DFT results

compound & space group & case & functional & result & experimental value \\
\hline
BaNiAs & P6̄m2, hexagonal & - & r2SCAN-L & average volume per atom 24.0 Å³/atom & - \\
NbAs & I4₁md, tetragonal & under biaxial strain of -2.4% in the (100) plane & DFT-r2SCAN & lattice parameter c 11.50 Å; mass density 8.125 g/cc; mean NN distance 2.601 Å; d_min(As–first shell) 2.588 Å; longest center-to-vertex distance in the As coordination polyhedron 2.616 Å; out-of-plane strain ε⊥ for the (100) orientation 2.326 % & unstrained NbAs (I41md): a = 3.45, c = 11.671 Å (single crystal, 295 K, single-crystal X-ray diffraction); unstrained NbAs (tetragonal, I41md): density 7.93 g/cm³ \\